DFT results

formula & space group & case & experimental value & functional & remark & volume [Å³/atom] \\
\hline
monoclinic ClCu2I3Zn & Cm, #8 & - & - & PBEsol & - & 27.8 \\
tetragonal Rh5Zn & P4/mmm, #123 & - & - & HSE06 & - & 13.5 \\
orthorhombic Cu4S2Te2Ti & Fmm2, #42 & - & - & PET-OMAD-S (machine-learned potential) & - & 19.7 \\
tetragonal MgNbPt2 & P4/mmm, #123 & - & - & r2SCAN & - & 15.8 \\
Ba2OsBiO6 & R-3 & at 1.5 GPa & - & mBEEF & not the ground state & 15.3 \\
GaB3N3As & R3m & - & - & HSE06 & - & 9.1 \\
trigonal Al2GeRu2 & P-3m1, #164 & - & - & r2SCAN & - & 15.4 \\
L12 GeNi3 & - & -4.5% biaxial strain in the (111) plane & - & LDA & - & 10.0 \\
Ga6BAs7 & R3m & - & - & GFN1-xTB (tight binding) & - & 22.4 \\
rhombohedral HgSe3Te4Zn6 & R3m, #160 & - & - & Stillinger-Weber (force field) & - & 26.5 \\
triclinic NOTe2 & P-1, #2 & - & - & r²SCAN+D3(BJ) & - & 20.0 \\
HAlO2 & R3m & - & HAlO2 (Pnma): volume 7.38 Å³/atom (diffraction) & r2SCAN & - & 7.8 \\